ordered Al0.25Sc0.5In0.25N (P4/mmm, tetragonal) was studied in SevenNet-0 (machine-learned potential), where its C44 equals 117.6 GPa. Within SevenNet-0 (machine-learned potential), NbMo2CN2 (P3m1, trigonal) is found to have a C44 of 91.22 GPa, a Poisson's ratio (Voigt–Reuss–Hill average) of 0.344, a polycrystalline P-wave velocity of 7.305 km s⁻¹, a v_t (polycrystal) of 3.559 km s⁻¹ and a Debye temperature (elastic) of 540.0 K. NbCo2Al (P4/mmm, tetragonal) was studied in GGA-PBEsol, where its C44 equals 101.0 GPa and its max. atomic spin moment m_s equals 0.737 μB. As measured, NbCo2Al (Fm-3m) has an ordered moment of 0.67 μB (for Co). Within GGA-PBE, L12 NbRu3 is found to have a C44 of 174.0 GPa, a Poisson's ratio (Voigt–Reuss–Hill average) of 0.295, a polycrystalline P-wave velocity of 6.363 km s⁻¹, a v_t (polycrystal) of 3.429 km s⁻¹ and a Debye temperature (elastic) of 464.0 K. Within PET-MAD-S 1.6 (machine-learned potential), InAl2BSb4 (R3m, rhombohedral) is found to have a C44 of 23.71 GPa. TaVCN (P4/mmm, tetragonal) was studied in PET-OMat-S (machine-learned potential), where its C44 equals 133.8 GPa, its Poisson's ratio (Voigt–Reuss–Hill average) equals 0.250, its polycrystalline P-wave velocity equals 6.952 km s⁻¹, its v_t (polycrystal) equals 4.013 km s⁻¹ and its Debye temperature (elastic) equals 612.3 K. Within GGA-PBEsol, In2GaAs3 (I-4m2, tetragonal) is found to have a C44 of 39.59 GPa, a Poisson's ratio (Voigt–Reuss–Hill average) of 0.282, a Vickers hardness (empirical model) of 4.568 GPa, a polycrystalline P-wave velocity of 4.252 km s⁻¹, a v_t (polycrystal) of 2.343 km s⁻¹ and a Debye temperature (elastic) of 261.3 K. ordered Zr0.5Hf0.5Mo2N3 (P-3m1, trigonal) was studied in SevenNet-0 (machine-learned potential), where its C44 equals 95.00 GPa. Sr6N2BiAs (Fm-3m, cubic) was studied in GGA-PBE, where its C44 equals 35.86 GPa, its Poisson's ratio (Voigt–Reuss–Hill average) equals 0.173, its polycrystalline P-wave velocity equals 4.395 km s⁻¹, its v_t (polycrystal) equals 2.763 km s⁻¹ and its Debye temperature (elastic) equals 298.2 K. Within GGA-PBEsol, fcc titanium is found to have a C44 of 64.34 GPa. AgPb (Pm-3m, cubic) was studied in r²SCAN, where its C44 equals 11.00 GPa and its Poisson's ratio (Voigt–Reuss–Hill average) equals 0.451. Within AM05, cubic CsGeCl3 (Pm-3m) is found to have a C44 of 11.96 GPa, a Poisson's ratio (Voigt–Reuss–Hill average) of 0.263, a polycrystalline P-wave velocity of 3.687 km s⁻¹, a v_t (polycrystal) of 2.091 km s⁻¹ and a Debye temperature (elastic) of 225.0 K. Within PET-MAD-S 1.6 (machine-learned potential), ordered PbS0.5Se0.5 (R-3m, rhombohedral) (fixed Sn2SSe cell) is found to have a C44 of 53.53 GPa, a Poisson's ratio (Voigt–Reuss–Hill average) of 0.323, a polycrystalline P-wave velocity of 3.613 km s⁻¹, a v_t (polycrystal) of 1.846 km s⁻¹ and a Debye temperature (elastic) of 207.7 K. Co10NiCu (P3m1) was studied in EAM (force field), where its C44 equals 61.23 GPa, its Poisson's ratio (Voigt–Reuss–Hill average) equals 0.334, its polycrystalline P-wave velocity equals 5.502 km s⁻¹, its v_t (polycrystal) equals 2.748 km s⁻¹ and its Debye temperature (elastic) equals 410.6 K. Ag6InSi (P4/mmm, tetragonal) was studied in PET-OMAD-S (machine-learned potential), where its C44 equals 31.31 GPa, its Poisson's ratio (Voigt–Reuss–Hill average) equals 0.405, its polycrystalline P-wave velocity equals 3.690 km s⁻¹, its v_t (polycrystal) equals 1.474 km s⁻¹ and its Debye temperature (elastic) equals 193.6 K. Within PET-MAD-S 1.6 (machine-learned potential), CsGeI2Br (P4/mmm) is found to have a C44 of 9.93 GPa, a Poisson's ratio (Voigt–Reuss–Hill average) of 0.260, a polycrystalline P-wave velocity of 2.824 km s⁻¹, a v_t (polycrystal) of 1.609 km s⁻¹ and a Debye temperature (elastic) of 156.8 K. B2 TiRu (Pm-3m, cubic) was studied in AM05, where its C44 equals 95.30 GPa, its Poisson's ratio (Voigt–Reuss–Hill average) equals 0.285, its polycrystalline P-wave velocity equals 6.707 km s⁻¹, its v_t (polycrystal) equals 3.679 km s⁻¹ and its Debye temperature (elastic) equals 505.8 K. wurtzite HgTe (P63mc) was studied in PET-MAD-S 1.6+D3(BJ) (machine-learned potential), where its C44 equals 10.35 GPa, its Poisson's ratio (Voigt–Reuss–Hill average) equals 0.359, its polycrystalline P-wave velocity equals 2.759 km s⁻¹, its v_t (polycrystal) equals 1.294 km s⁻¹ and its Debye temperature (elastic) equals 132.7 K. When HgTe (F-43m) is measured, the Poisson's ratio is 0.35 (290 K, Hill average from single-crystal stiffnesses), the longitudinal speed of sound is 2.76 km/s (298 K) and the Debye temperature is 147.5 K. Within SCAN, B1 indium monoselenide is found to have a C44 of 22.07 GPa. Within PET-OMAD-S (machine-learned potential), Y4Pd4SiBi (P4/m, tetragonal) is found to have a C44 of 35.85 GPa. LiSbTe2 (R-3m) was studied in PET-OMAD-S (machine-learned potential), where its C44 equals 26.15 GPa. Hf2Ti2C3N (R-3m, rhombohedral) was studied in PET-OMAD-S (machine-learned potential), where its C44 equals 192.7 GPa. MgCu4O5 (I-4m2, tetragonal) was studied in PET-OMat-S (machine-learned potential), where its C44 equals 38.38 GPa. Within PET-MAD-S 1.6 (machine-learned potential), magnesium silicon arsenide (R-3m, rhombohedral) is found to have a C44 of 49.22 GPa, a Poisson's ratio (Voigt–Reuss–Hill average) of 0.245, a polycrystalline P-wave velocity of 5.583 km s⁻¹, a v_t (polycrystal) of 3.244 km s⁻¹ and a Debye temperature (elastic) of 402.9 K. Within SevenNet-l3i5 (machine-learned potential), In2CO (R3m, rhombohedral) is found to have a C44 of 38.12 GPa. Within PET-MAD-S 1.6 (machine-learned potential), CaHgF3 (R3c, rhombohedral) is found to have a C44 of 23.66 GPa. Within LDA, cubic niobium carbide is found to have a C44 of 178.4 GPa, a Poisson's ratio (Voigt–Reuss–Hill average) of 0.227, a polycrystalline P-wave velocity of 8.852 km s⁻¹, a v_t (polycrystal) of 5.260 km s⁻¹ and a Debye temperature (elastic) of 785.3 K. As measured, it has a C44 of 150 GPa (rock salt, single crystal), a Poisson's ratio of 0.22 (cubic, 293 K) and a Debye temperature of 637 K (NaCl type, 298 K, diffraction, X-ray Debye-Waller factors). Zr2GeO6 (P-3m1, trigonal) was studied in rigid-ion Morse (force field), where its C44 equals 238.9 GPa, its Poisson's ratio (Voigt–Reuss–Hill average) equals 0.323, its polycrystalline P-wave velocity equals 8.442 km s⁻¹, its v_t (polycrystal) equals 4.314 km s⁻¹ and its Debye temperature (elastic) equals 659.6 K. ordered Sn0.5Si0.5S2 (I-4, tetragonal) was studied in PET-OMAD-S (machine-learned potential), where its C44 equals 19.79 GPa. In2AlN3 (I-4m2, tetragonal) was studied in MACE-MPA-0 (machine-learned potential), where its C44 equals 85.03 GPa. Within GGA-PBE, beta-tin nitride (remark: doubtful) is found to have a C44 of 33.42 GPa, a Poisson's ratio (Voigt–Reuss–Hill average) of 0.353, a Vickers hardness (empirical model) of 5.204 GPa, a polycrystalline P-wave velocity of 5.165 km s⁻¹, a v_t (polycrystal) of 2.460 km s⁻¹ and a Debye temperature (elastic) of 319.3 K. In experiments on Sn3N4 (Fd-3m), the Vickers hardness is 11 GPa (load 1 N). Within SevenNet-0 (machine-learned potential), InGa3Al2N6 (P3m1, trigonal) is found to have a C44 of 75.04 GPa, a Poisson's ratio (Voigt–Reuss–Hill average) of 0.293, a Vickers hardness (empirical model) of 12.73 GPa, a polycrystalline P-wave velocity of 7.351 km s⁻¹, a v_t (polycrystal) of 3.980 km s⁻¹ and a Debye temperature (elastic) of 577.3 K.